{"formula": "TaS2", "case": "sheet, -0.8% biaxial strain in its plane", "xc": "PW91", "DOS within ~0.2 eV of EF [states/eV per atom]": 0.730}
{"formula": "orthorhombic CGeSi₄", "sg": "Imm2, #44", "case": "+3% strain along [100], no Poisson relaxation", "xc": "GFN1-xTB (tight binding)", "DOS within ~0.2 eV of EF [states/eV per atom]": 0.040, "total energy per atom referenced to zero strain [meV atom⁻¹]": 9.543, "uniaxial normal stress (compression negative) [GPa]": 5.463}
{"formula": "orthorhombic RbKTe₃", "sg": "Cmc2₁, #36", "xc": "LDA", "CBM effective mass [m₀]": 0.52}
{"formula": "monoclinic Pd₃Rh₃SbBi₅", "sg": "Cm, #8", "xc": "LDA", "remark": "doubtful: it includes the strain energy of another functional's geometry", "heat of formation [eV/atom]": -0.18}
{"formula": "rhombohedral InBP₂", "sg": "R3m, #160", "case": "ε_biax = +1.2% in the (0001) plane", "xc": "PBEsol", "volume [Å³ per atom]": 18.2}
{"formula": "tetragonal CaNb₂O₆", "sg": "P4₂/mnm, #136", "xc": "PBEsol", "calculated bandgap [eV]": 2.03}
{"formula": "orthorhombic AgBiI₄", "sg": "Imma, #74", "xc": "vdW-DF", "remark": "doubtful", "hole effective mass mh* harmonically averaged over directions [m₀]": 1.327}
{"formula": "TaTe₂", "case": "atomically thin sheet", "xc": "r²SCAN", "remark": "without LO-TO splitting", "highest optical phonon frequency at Γ [cm^-1]": 208}
{"formula": "BaAl2", "sg": "P4/nmm", "xc": "PBE", "incompressibility [GPa]": 25}
{"formula": "cubic GdNiO₃", "sg": "Pm-3m, #221", "case": "at a pressure of 3 GPa", "xc": "PBEsol", "length of lattice vector a [Å]": 3.696, "mass density [g/cm3]": 8.677, "avg. NN distance rNN [Å]": 2.001, "average distance from the Gd site to its 12 nearest neighbors [Å]": 2.614}
{"formula": "CuAu-ordered GaSb₀.₅As₀.₅", "sg": "P-4m2, #115", "measured": "GaSb0.5As0.5 (alloy, F-43m): band gap 0.81 eV", "xc": "r2SCAN0", "calculated bandgap [eV]": 1.25}
{"formula": "cubic Y₄Sb₂Te₃", "sg": "P-43m, #215", "xc": "LDA", "heat of formation [eV/atom]": -0.73}
{"formula": "MgGeN2", "sg": "R-3m", "measured": "MgGeN2 (Pna21): band gap 4.28 eV (film, optical transmittance)", "xc": "r²SCAN", "calculated lowest direct bandgap [eV]": 3.490}
{"formula": "MnCdSeTe", "sg": "P3m1", "xc": "LDA", "total magnetic moment per atom [μB per atom]": 1.18}
{"formula": "cubic PbGe", "sg": "F-43m, #216", "xc": "LAK", "volume [Å³ per atom]": 34.7}
{"formula": "FePtNi2", "sg": "R-3m", "case": "-1% uniaxial strain along [0001]", "xc": "PBEsol", "length of lattice vector a [Å]": 2.614, "length of lattice vector c [Å]": 24.39, "mass density [g/cm3]": 12.71, "avg. NN distance rNN [Å]": 2.475, "shortest Ni–neighbor distance in the first coordination shell [Å]": 2.429, "longest Ni bond length in the first coordination shell [Å]": 2.636}
{"formula": "Li3Al2Sb2", "sg": "C2/m", "xc": "SevenNet-0 (machine-learned potential)", "remark": "doubtful: it relaxed to a cell whose proportions differ from the given one's by over 8%", "heat of formation [eV/atom]": -0.16}
{"formula": "trigonal Zr₂MoN₃", "sg": "P-3m1, #164", "case": "uniaxial strain ∥ [0001]: -0.8%", "xc": "PBE", "DOS within ~0.2 eV of EF [states/eV per atom]": 0.503}
{"formula": "Ga2AlSb3", "sg": "I-4m2", "xc": "PBE", "calculated lowest direct bandgap [eV]": 0.201}
{"formula": "KCrSe2", "sg": "R3m", "case": "on the lattice of KTiSe2", "xc": "PBEsol", "avg. NN distance rNN [Å]": 2.723, "average distance from the Cr site to its 6 nearest neighbors [Å]": 2.543}
{"formula": "monoclinic Bi₂Se₃O₁₀", "sg": "C2/c, #15", "case": "ε_biax = -3.6% in the (001) plane", "xc": "PBE", "calculated lowest direct bandgap [eV]": 3.308}
{"formula": "D023 HfAl₃", "sg": "I4/mmm, #139", "case": "ε_biax = +1% in the (110) plane", "measured": "unstrained HfAl3 (I4/mmm): density 6.31 g/cm³ (X-ray); unstrained HfAl3 (ZrAl3 type, I4/mmm): a = 3.989, c = 17.156 Å", "xc": "r²SCAN", "length of lattice vector a [Å]": 3.986, "length of lattice vector c [Å]": 17.23, "mass density [g/cm3]": 6.295, "avg. NN distance rNN [Å]": 2.801, "shortest Al–neighbor distance in the first coordination shell [Å]": 2.800, "longest Al bond length in the first coordination shell [Å]": 3.005}
{"formula": "trigonal ordered Hf₀.₅Ti₀.₅S₂", "sg": "P-3m1, #164", "xc": "r2SCAN+rVV10", "volume [Å³ per atom]": 20.8}
{"formula": "VS2", "case": "sheet", "xc": "PBE", "electron affinity [eV]": 5.88}
{"formula": "O3-NaCoO₂", "sg": "R-3m, #166", "measured": "a = 2.889, c = 15.609 Å (O3 three-layer trigonal, single crystal, hexagonal setting, single-crystal diffraction)", "xc": "PBEsol", "length of lattice vector a [Å]": 2.890, "length of lattice vector c [Å]": 15.38, "mass density [g/cm3]": 5.100, "avg. NN distance rNN [Å]": 2.023, "shortest Na–neighbor distance in the first coordination shell [Å]": 2.314, "longest Na bond length in the first coordination shell [Å]": 2.314}
{"formula": "orthorhombic CrSb₂", "sg": "Pnnm, #58", "measured": "ordered moment 1.94 μB (marcasite/loellingite type, for Cr, 4 K, neutron diffraction)", "xc": "PBEsol", "DOS within ~0.2 eV of EF [states/eV per atom]": 0.564, "spin polarization around the Fermi energy [%]": -88.24, "largest atomic spin magnetic moment [Bohr magnetons]": 1.985}
{"formula": "La2NiO4", "sg": "Cmce", "measured": "ordered moment 1.7 μB (for Ni, roughly, by neutron diffraction)", "xc": "PBE+U", "largest atomic spin magnetic moment [Bohr magnetons]": 1.720}
{"formula": "rhombohedral ordered Ge₀.₅Si₀.₅C", "sg": "R3m, #160", "xc": "optB88-vdW", "calculated bandgap [eV]": 1.61}
{"formula": "beta-GaAlO₃", "case": "ε_biax = +2.4% in the (010) plane", "xc": "MACE-MPA-0+D3(BJ) (machine-learned potential)", "remark": "without LO-TO splitting", "highest optical phonon frequency at Γ [cm^-1]": 733}
{"formula": "hexagonal Ta₂Nb₂VMoN₆", "sg": "P-6, #174", "case": "+3% strain along [0001], no Poisson relaxation", "xc": "r²SCAN", "avg. NN distance rNN [Å]": 2.067, "shortest Nb–neighbor distance in the first coordination shell [Å]": 2.175, "longest Nb bond length in the first coordination shell [Å]": 2.192}
{"formula": "hexagonal ordered Zn₀.₂₅Mg₀.₇₅", "sg": "P6₃/mmc, #194", "xc": "r²SCAN", "calculated bandgap [eV]": 0.00}
{"formula": "GaHfN2F", "sg": "P-6m2", "xc": "PBE", "heat of formation [eV/atom]": -1.16}